Q: What does PBE give for Au2PdIn in Pmmm (remark: without LO-TO splitting)?
A: The top zone-centre optical mode is 161 1/cm.

Task: estimate the PBEsol result for CaZn3O4 in No. 160 (remark: without LO-TO splitting).
Answer: top zone-centre optical mode 598 1/cm

Q: What does revPBE give for a 2D sheet of WO2 (tungsten dioxide) (remark: without LO-TO splitting)?
A: The top zone-centre optical mode is 693 1/cm.

Q: What does MACE-MPA-0 (machine-learned potential) give for α-scandium (at 3 GPa) (remark: without LO-TO splitting)?
A: The top zone-centre optical mode is 241 1/cm.
As measured, Sc (P63/mmc) at ambient pressure has a highest zone-centre phonon of 230.5 cm⁻¹ (inelastic neutron scattering).

Task: estimate the MACE-MPA-0 (machine-learned potential) result for Pb3SrNb2O9 in No. 164 (remark: without LO-TO splitting).
Answer: top zone-centre optical mode 810 1/cm

Task: estimate the MACE-MPA-0 (machine-learned potential) result for LiAgTa2O6 in No. 146 (remark: without LO-TO splitting).
Answer: top zone-centre optical mode 889 1/cm

Q: What does SevenNet-l3i5 (machine-learned potential) give for AgHgAsTe3 in No. 9 (remark: without LO-TO splitting)?
A: The top zone-centre optical mode is 174 1/cm.

Task: estimate the MACE-MPA-0 (machine-learned potential) result for AgCuAl4 in I422 (remark: without LO-TO splitting).
Answer: top zone-centre optical mode 294 1/cm

Task: estimate the PET-OMat-S (machine-learned potential) result for V2WTi in Fm-3m (remark: without LO-TO splitting).
Answer: top zone-centre optical mode 255 1/cm

Task: estimate the PBEsol result for In3AlAs3Bi in No. 38 (remark: without LO-TO splitting).
Answer: top zone-centre optical mode 292 1/cm

Task: estimate the PBE result for HfSiC2 in R3m (+0.5% uniaxial strain along [1-100]) (remark: without LO-TO splitting).
Answer: top zone-centre optical mode 764 1/cm

Task: estimate the PBE result for BaCa2PbO in No. 123 (+0.5% biaxial strain in the (100) plane) (remark: without LO-TO splitting).
Answer: top zone-centre optical mode 275 1/cm

Q: What does PBE give for Cu2SiO3 in No. 36 (remark: without LO-TO splitting)?
A: The top zone-centre optical mode is 1007 1/cm.

Task: estimate the r2SCAN result for ordered In0.75Ga0.25P in No. 65 (remark: without LO-TO splitting).
Answer: top zone-centre optical mode 290 1/cm

Q: What does PET-OMat-S (machine-learned potential) give for In2VCS in P-6m2 (remark: without LO-TO splitting)?
A: The top zone-centre optical mode is 535 1/cm.

Task: estimate the PET-OMat-S (machine-learned potential) result for NbVN2 in No. 156 (remark: without LO-TO splitting).
Answer: top zone-centre optical mode 571 1/cm